Calculated properties

Within PBEsol, rhombohedral V3C2 (space group R-3c) is found to have a net spin moment of 0.00 μB per atom.
Within r2SCAN+rVV10, monoclinic VCuKRbSe4 (space group C2) is found to have a bulk modulus of 23 GPa.
tetragonal Sn15MoGe16Si32 (space group P-4) was studied in r²SCAN, where its volumetric mass density equals 4.26 g/cm³, its energy relative to the most stable decomposition products equals 155 meV/atom and its atomisation energy per atom equals 4.02 eV/atom.
monoclinic AlY2Ge (space group P21/m) was studied in r²SCAN (remark: the magnetic order is undecided), where its maximum local magnetic moment equals 0.09 μB, its saturation magnetization equals 0.05 T, its magnitude of the spin polarisation of the Fermi-level density of states equals 14 % and its FM stabilisation energy against the most favourable competing order equals 2 meV per magnetic atom.
orthorhombic ScBiO3 (space group Pnma) was studied in r²SCAN, where its volume per atom equals 13.8 Å^3/atom. Experimentally, ScBiO3 (C2) has a volume of 13.73 Å³/atom (diffraction).
W2Os (space group P42/mnm) was studied in r²SCAN, where its enthalpy of formation equals 0.02 eV/atom.
Within r2SCAN+rVV10, rhombohedral Sn3CdSe7 (space group R-3) is found to have a net spin moment of 0.00 μB per atom.
tetragonal NiBa3O5 (space group I4/mcm) was studied in r²SCAN, where its Wulff shape elongation equals 1.24, its flatness of the Wulff polyhedron equals 1, its fraction of the Wulff shape covered by the predominant {hkl} family equals 63 %, its average surface energy γ_avg of the Wulff particle equals 0.66 J m-2, its 5 nm particle formation energy equals -2.149 eV/atom and its sphericity of the Wulff shape equals 0.92.